zirconium oxide (ZrO2) (P4_2/nmc), at a pressure of 3 GPa
functional: GGA-PBE
theoretical electronic band gap: 4.1 eV
experiment: ZrO2 (tetragonal, P42/nmc) at ambient pressure: band gap 5.8 eV

copper oxide (CuO) (P4_2/mmc), (001)-plane biaxial strain: +3%
functional: GGA-PBE
atomic volume: 12 Å³/atom
experiment: unstrained CuO (C2/c): volume 10.11 Å³/atom (diffraction)

rhenium nickel silicide (ReNi2Si) (Fm-3m), in the unit cell of MnNi2Si
functional: rSCAN
DOS within ~0.2 eV of EF: 0.759 states/eV per atom
average Fermi velocity: 3.220 10⁵ m/s
spin polarisation near the Fermi level: -15.52 %

Pb2SSe (P4/nmm)
functional: r²SCAN
atomic volume: 28 Å³/atom

MgPbSSe (P3m1)
functional: LDA
elastic stiffness constant C44: -18.16 GPa

hafnium niobium vanadium oxide (HfNbV2O8) (C2/m), ferromagnetically ordered
functional: LDA
magnetic moment per atom: 0.2 μB/atom

cadmium lead oxide (CdPbO3) (R32)
functional: SevenNet-l3i5 (machine-learned potential)
ΔEf: -0.9 eV atom⁻¹

Cl2CsIPb (P4/mmm)
functional: GGA-PBE
ΔEf: -1.4 eV atom⁻¹

TiSi5C6 (P3m1)
functional: GGA-PBEsol
remark: doubtful
direction-averaged optical dielectric constant: 9.377
orientationally averaged refractive index in the long-wavelength limit: 3.062

indium gallium aluminum nitride (In2Ga5AlN8) (Cm), (100)-plane biaxial strain: +4.5%
functional: GGA-PBEsol
largest N–ligand distance in the first coordination shell: 2.193 Å
out-of-plane strain ε⊥ for the (100) orientation: -2.554 %

Si4CSn3 (Pm), +1.6% uniaxial strain along [100]
functional: r²SCAN
atomic volume: 22 Å³/atom

Fe2Co3Ni3 intermetallic (Pmmm)
functional: r²SCAN
magnetic moment per atom: 1.7 μB/atom